| Compound | Space group | System | Theory | Remark | Result | measured |
|---|---|---|---|---|---|---|
| LiAgS2 | Pnnm | - | PBE0 | - | computed VBM–CBM gap 1.70 eV | - |
| tetragonal AlFeLa₂O₆ | P4/mmm | - | GGA-PBE | - | near-Fermi-level density of states (DOS, window half-width ≈ 0.2 eV) 0.334 states/eV per atom | - |
| TiO2 | P42/nmc | - | PET-MAD-S 1.6 (machine-learned potential) | - | average volume per atom 9.9 Å3/atom | TiO2 (P42/mnm): volume = 10.41 Å³/atom (diffraction) |
| tetragonal La₂Sc₂SiSn | I4mm | under biaxial strain of +0.5% in the (001) plane | GGA-PBEsol | - | near-Fermi-level density of states (DOS, window half-width ≈ 0.2 eV) 1.375 states/eV per atom; elastic strain energy 0.422 meV atom⁻¹; ⟨σ_∥⟩ (tension positive) 0.527 GPa | - |
| orthorhombic LaNaO₆Zr₂ | Pmma | ordered, space group Pmma, 33% unlike pairs | WC | doubtful: it includes the strain energy of another functional's geometry | ΔE relative to the Imm2 configuration -34.26 meV atom⁻¹ | - |
| fluorite-type nickel disilicide | - | - | GGA-PBE | without LO-TO splitting | highest Γ-point phonon frequency 313 1/cm | - |
| rhombohedral magnesium silicon arsenide (MgSiAs₂) | R3̄m | - | GGA-PBEsol | without LO-TO splitting | highest Γ-point phonon frequency 256 1/cm | - |
| monoclinic Hg₃S₈Zn₅ | Pm | under uniaxial strain of +2% in the [010] direction | DFT-LDA | - | hole effective mass m_h* harmonically averaged over directions 0.264 m₀; elastic strain energy 1.673 meV atom⁻¹; σ (uniaxial, tension positive) 1.347 GPa | - |
| hexagonal Fe₃LaSi₂ | P6/mmm | under biaxial strain of +1.2% in the (0001) plane | MACE-MPA-0 (machine-learned potential) | - | average volume per atom 15.3 Å3/atom | - |
| NbFe3 | Fm-3m | - | GGA-PBEsol | - | near-Fermi-level density of states (DOS, window half-width ≈ 0.2 eV) 0.510 states/eV per atom; ⟨v_F⟩ 3.363 10⁵ m/s; spin polarization near E_F 2.58 %; maximum local spin moment 2.511 μ_B | - |
| IrIn | Pm-3m | - | PET-OMat-S (machine-learned potential) | - | average volume per atom 17.2 Å3/atom | - |
| Sc5GaN6 | P4/mmm | +2% biaxial strain in the (001) plane | MACE-MPA-0+D3(BJ) (machine-learned potential) | - | average volume per atom 11.3 Å3/atom | - |
| trigonal Al₂NP | P3m1 | - | PET-OMat-S (machine-learned potential) | - | modulus of rigidity (Hill average) 58.30 GPa; Young's modulus (Voigt–Reuss–Hill average) 149.4 GPa; elastic stiffness c11 183.2 GPa; elastic stiffness c12 62.19 GPa; elastic stiffness c13 76.33 GPa; elastic stiffness c33 239.5 GPa | - |
| rhombohedral silver cobaltite (AgCoO₂) | R3̄m | under uniaxial strain of +0.75% in the [0001] direction | GGA-PBEsol | - | lowest Γ-point phonon frequency excluding acoustic modes (imaginary reported as negative) 88.84 1/cm | - |
| CdZn2Te3 | I-4m2 | +4.5% shear strain between [001] and [110] | Stillinger-Weber (force field) | - | lowest Γ-point phonon frequency excluding acoustic modes (imaginary reported as negative) 60.81 1/cm | - |
| Ag3Zn3CdSn | Pmm2 | +0.8% biaxial strain in the (100) plane | r2SCAN meta-GGA | doubtful: the k-mesh, or the interpolation on it, may be too coarse | near-Fermi-level density of states (DOS, window half-width ≈ 0.2 eV) 0.274 states/eV per atom | - |
| W2As3 | C2/m | +0.8% uniaxial strain along [100] | GGA-PBE | - | average volume per atom 17.8 Å3/atom | - |
| monoclinic HfN₅Zr₄ | C2/m | - | MACE-MPA-0 (machine-learned potential) | - | compression modulus 255 GPa | - |
| orthorhombic Ge₂O₈PbSi | Cmmm | - | GGA-PBE | doubtful: it includes the strain energy of another functional's geometry | heat of formation -1.54 eV atom⁻¹ | - |
| 1T-hafnium(IV) selenide | P3̄m1 | under biaxial strain of -1.5% in the (0001) plane | DFT-LDA | - | average volume per atom 22.8 Å3/atom | - |
| rhombohedral In₂SeTe | R3m | - | rev-vdW-DF2 | doubtful | modulus of rigidity (Hill average) 13.05 GPa; Young's modulus (Voigt–Reuss–Hill average) 33.24 GPa; elastic stiffness c11 55.18 GPa; elastic stiffness c12 16.82 GPa; elastic stiffness c13 12.73 GPa; elastic stiffness c33 33.16 GPa | - |
| BiS₆Sb₃ | - | 2D sheet, in-plane strain: -0.8%, biaxial | PBE+D3(BJ) | - | electron affinity 4.96 eV | - |
| cubic Al₂Ru | Fm3̄m | - | GGA-PBE | without LO-TO splitting | highest Γ-point phonon frequency 317 1/cm | - |
| monoclinic Ag₂CrF₆Na | P2₁/c | - | PBE+U | - | average volume per atom 14.0 Å3/atom | - |
| Ni6Li6Zn2SnGe | Fmm2 | on the lattice of Pt6Li6Zn2SnGe | GGA-PBE | - | near-Fermi-level density of states (DOS, window half-width ≈ 0.4 eV) 0.696 states/eV per atom | - |
| rhombohedral BiGa₂InO₆ | R3̄ | ordered, space group R3̄, 0% unlike pairs | r2SCAN meta-GGA | doubtful: it includes the strain energy of another functional's geometry | heat of formation -1.79 eV atom⁻¹ | - |
| cubic thallous iodide (TlI) | Fm3̄m | under biaxial strain of +0.5% in the (001) plane | GGA-PBE | - | elastic strain energy 0.242 meV atom⁻¹; ⟨σ_∥⟩ (tension positive) 0.169 GPa | - |
| tetragonal Ba₂F₃N₃Zr₂ | P4mm | - | GGA-PBE | - | crystallographic density D_x 5.257 g cm⁻³; mean nearest-neighbour (NN) spacing 2.258 Å; cell length a 4.310 Å; lattice parameter c 9.455 Å; average distance from the Zr site to its first coordination shell 2.141 Å | - |
| trigonal Co₇Ir₃ | P3m1 | under biaxial strain of +0.5% in the (0001) plane | PET-OMat-S (machine-learned potential) | - | average volume per atom 12.3 Å3/atom | - |
| MnP-type platinum monogermanide | - | under +4.5% shear between [001] and [010] | DFT-LDA | - | near-Fermi-level density of states (DOS, window half-width ≈ 0.2 eV) 0.260 states/eV per atom; elastic strain energy 7.910 meV atom⁻¹; shear stress τ 3.503 GPa | - |
| 2H-tungsten telluride | - | under biaxial strain of +0.8% in the (0001) plane | GLLB-SC | - | computed VBM–CBM gap 1.20 eV | WTe2 (1T'): band gap = 0.06 eV (monolayer, film, epitaxial, approximate, spin-orbit gap, STS and ARPES) |
| YFeO3 | P63/mmc | spins ferromagnetic | HSEsol | - | computed VBM–CBM gap 1.99 eV | YFeO3 (Pnma): band gap = 2.58 eV |